DFT results

HSE06 hybrid DFT predicts that Sr3NCl3 (#221) has a computed band gap of 2.1 eV.
r²SCAN+U gives CrTi3O6 (#1) a magnetic moment of 0.0 μB/atom.
r2SCAN meta-GGA predicts that MgAuAl (#216) has a magnetic moment of 0.0 μB/atom.
r²SCAN+U gives LiCo2AsO6 (#12) (non-spin-polarized) a formation energy of -1.5 eV/atom.
r2SCAN meta-GGA gives Eu2RhSi3 (#25) a magnetic moment of 0.0 μB/atom.
r²SCAN+U gives Cs4Mn3V4O15 (#146) a formation energy of -2.3 eV/atom.
r²SCAN+rVV10 predicts that AgHgSbTe3 (Cc) has a density of 6.59 g/cm³, an energy above competing phases of 83 meV/atom and a cohesive energy of 2.41 eV/atom.
r²SCAN+U predicts that Mg2CoF6 (#136) has a density of 3.67 g/cm³ and an energy above competing phases of 2 meV/atom.
r²SCAN+U predicts that Na3Co2O5 (#2) has a volume of 10 Å³/atom.
r²SCAN+U predicts that BaCo4InO7 (#216) has a largest atomic moment of 2.47 μB, a magnetisation of 0.00 T, a size of the spin polarisation at Fermi level of 0.0 % and a lead of parallel spins over the best other order of -82 meV per magnetic atom.
GGA-PBE gives V5Ga3 (#140) a magnetic moment of 0.0 μB/atom.
GGA-PBE gives CsMnCl3 (R-3m) a density of 3.38 g/cm³, an energy above competing phases of 7 meV/atom and a cohesive energy of 3.32 eV/atom. Experiment gives CsMnCl3 (R-3m) a density of 3.48 g/cm³ (CsMnCl3 I (rhombohedral, 9-layer), immersion).
r²SCAN+U gives Cr5O8 (#5) (remark: the magnetic order is undecided) a largest atomic moment of 2.39 μB, a magnetisation of 0.00 T, a size of the spin polarisation at Fermi level of 0.0 % and a lead of parallel spins over the best other order of -9 meV per magnetic atom.
r2SCAN meta-GGA gives Na2HgPb (#194) a volume of 29 Å³/atom.
DFT-LDA predicts that ZrSiSb (#129) (compare: mixture) has a volume in LDA of 19.43 Å³ per atom and a formation energy in LDA of -0.689 eV per atom.
r²SCAN+U predicts that CaNi4O8 (#166) has a volume of 12 Å³/atom.
r2SCAN meta-GGA gives TiPdSb4 (I422) a formation energy of -0.3 eV/atom.
GGA-PBE gives Tl2HgSnSe4 (#121) a magnetic moment of 0.0 μB/atom.
r²SCANh predicts that boron thiophosphate (#23) has a magnetic moment of 0.0 μB/atom.
r²SCAN+rVV10 predicts that Pb9C36ClF17 (#1) has a volume of 13 Å³/atom.
r²SCANh predicts that cadmium disulfate (#1) has a computed band gap of 5.9 eV.
PET-MAD scaled to r²SCAN, in a cluster expansion on structures that the potential relaxed and DFT didn't predicts that Ti2B2C (R-3m) (pair: B C) has a share of antisites at 1000 K by a learned potential's cluster expansion, scaled to DFT of 0.0 % and an ordering energy by a learned potential's cluster expansion, scaled to DFT of 355 meV per atom.
r2SCAN meta-GGA predicts that Mg2Ni3GaO8 (#12) has a formation energy of -1.8 eV/atom.
r²SCAN+rVV10 predicts that SrAg2SiS4 (#121) has a formation energy of -1.0 eV/atom.
r2SCAN meta-GGA gives Hf5Si3 (#193) a shear modulus of 94.9 GPa and a Young's modulus of 234 GPa.
HSEsol predicts that CsKS (#129) has a formation energy of -1.1 eV/atom.
r²SCAN+U gives lithium nickel fluorosulfate (#2) a volume of 11 Å³/atom.
r²SCAN+U gives chromium(III) fluoride (#148) a volume of 13 Å³/atom.
r²SCAN+rVV10 gives cheremnykhite (Pb3Zn3V2TeO14) a density of 6.42 g/cm³, an energy above competing phases of -8 meV/atom and a cohesive energy of 4.76 eV/atom. In the lab, Pb3Zn3V2TeO14 (P321) shows a density of 6.374 g/cm³ (trigonal, polycrystal, X-ray density).
GGA-PBE predicts that PbCl4 (P41212) has a volume of 40 Å³/atom. Measurements on PbCl4 (C2/c) find a volume of 30.40 Å³/atom (150 K, diffraction).
r2SCAN meta-GGA predicts that NaSi2BO6 (#82) has a volume of 12 Å³/atom.
r2SCAN meta-GGA gives Ba2PuNbO6 (#12) a formation energy of -3.2 eV/atom.